Calculated properties

Task: estimate the r²SCAN result for SrLu$_{2}$ZnO$_{5}$ (space group Immm).
Answer: magnetic moment per atom 0.00 μB/atom

Q: What does r²SCAN give for La$_{2}$MnMoO$_{6}$ (space group P2$_{1}$/c)?
A: The D$_{calc}$ is 6.66 g/cm³, the energy relative to the most stable decomposition products is 42 meV per atom and the cohesion energy is 6.28 eV/atom.

Task: estimate the r²SCAN+D4 result for GeAs (space group P3m1).
Answer: average volume per atom 23.6 Å^3/atom

Q: What does r²SCAN+rVV10 give for GaAlTe$_{3}$ (space group C2/m)?
A: The magnetic moment per atom is 0.00 μB/atom.

Q: What does r²SCAN+rVV10 give for CaY$_{2}$Se$_{4}$ (space group Cmmm)?
A: The magnetic moment per atom is 0.00 μB/atom.

Task: estimate the r²SCAN+D4 result for (C$_{4}$H$_{8}$O$_{2}$)(C$_{2}$Cl$_{2}$) (space group C2/m).
Answer: D$_{calc}$ 1.49 g/cm³ and energy relative to the most stable decomposition products 433 meV per atom

Q: What does r²SCAN give for LaIr$_{2}$B (space group Cmcm)?
A: The magnetic moment per atom is 0.00 μB/atom.

Task: estimate the r²SCAN+rVV10 result for rock-salt SnTe (space group Fm-3m).
Answer: average volume per atom 31.7 Å^3/atom
In experiments on it, the volume is 31.45 Å³/atom (diffraction).

Q: What does GGA-PBE give for LuSc$_{3}$(BO$_{3}$)$_{4}$ (space group R32)?
A: The magnetic moment per atom is 0.00 μB/atom.

Task: estimate the HSE result for LuAgSe$_{2}$ (space group P2$_{1}$2$_{1}$2$_{1}$).
Answer: calculated electronic band gap 2.04 eV

Task: estimate the GGA-PBE result for CsH4IF4 (space group I-4).
Answer: average volume per atom 23.2 Å^3/atom

Q: What does r²SCAN+U give for SrMn2O4 (space group P21/m)?
A: The D$_{calc}$ is 4.66 g/cm³ and the energy relative to the most stable decomposition products is 9 meV per atom.

Q: What does r²SCAN+rVV10 give for LiZnInN$_{2}$ (space group P-4m2)?
A: The magnetic moment per atom is 0.00 μB/atom.

Q: What does rev-vdW-DF2 give for ZrBr (space group R-3m)?
A: The D$_{calc}$ is 5.70 g/cm³, the energy relative to the most stable decomposition products is -22 meV per atom and the density of states at the Fermi level is 0.18 per eV per atom.

Q: What does GGA-PBE give for BaGdAuSe$_{3}$ (space group Cmcm)?
A: The D$_{calc}$ is 7.31 g/cm³, the energy relative to the most stable decomposition products is 7 meV per atom and the cohesion energy is 4.28 eV/atom.

Task: estimate the r²SCAN result for monoclinic Ca2 Cr1 O6 Ru1 (space group P21/c).
Answer: average volume per atom 10.9 Å^3/atom

Q: What does r²SCAN give for BaAg$_{2}$As$_{2}$ (space group I4/mmm)?
A: The bulk modulus is 64 GPa.

Q: What does r²SCAN give for SmZn2 (space group Fd-3m) (remark: 4f moments left out)?
A: The magnetic moment per atom is 0.00 μB/atom.

Task: estimate the r²SCAN result for LiTi$_{4}$CuAs$_{2}$ (space group I4/mcm).
Answer: average volume per atom 15.2 Å^3/atom

Task: estimate the r²SCAN result for MnUN$_{2}$ (space group Pmmn).
Answer: formation enthalpy -1.07 eV/atom

Task: estimate the r²SCAN+rVV10 result for K2CrBr4 (space group C2/m).
Answer: average volume per atom 36.2 Å^3/atom

Q: What does DD-r²SCANH with spin-orbit coupling give for K$_{2}$MoO$_{4}$ (space group Fd-3m)?
A: The calculated electronic band gap is 8.30 eV.

Task: estimate the GGA-PBE result for Si6O11Cl2 (space group Fmm2).
Answer: magnetic moment per atom 0.00 μB/atom

Q: What does r²SCAN give for LiLuSe$_{2}$ (space group R-3m)?
A: The formation enthalpy is -1.91 eV/atom.

Task: estimate the GGA-PBE result for CsFeO$_{2}$ (space group Ima2).
Answer: magnetic moment per atom 0.00 μB/atom

Task: estimate the r²SCAN+rVV10 result for CsTbZnSe$_{3}$ (space group Cmcm) (remark: 4f levels left out).
Answer: calculated electronic band gap 2.50 eV

Task: estimate the HSE result for Li$_{5}$GeN$_{3}$ (space group C2/m).
Answer: calculated electronic band gap 3.82 eV

Task: estimate the r²SCAN+rVV10 result for CuCdSCl (space group P2/m).
Answer: D$_{calc}$ 4.83 g/cm³ and cohesion energy 3.19 eV/atom

Task: estimate the r²SCAN result for RbMn2AsPo (space group P4/nmm).
Answer: formation enthalpy -0.58 eV/atom

Task: estimate the r²SCAN result for SrCa$_{2}$Hf$_{3}$N$_{6}$ (space group C2/m).
Answer: formation enthalpy -1.73 eV/atom

Task: estimate the r²SCAN result for K$_{2}$Fe$_{2}$O$_{3}$Se (space group C2).
Answer: average volume per atom 19.5 Å^3/atom

Task: estimate the r²SCAN result for Cs$_{2}$Tl$_{2}$Al$_{3}$F$_{13}$ (space group P4/mmm).
Answer: formation enthalpy -3.33 eV/atom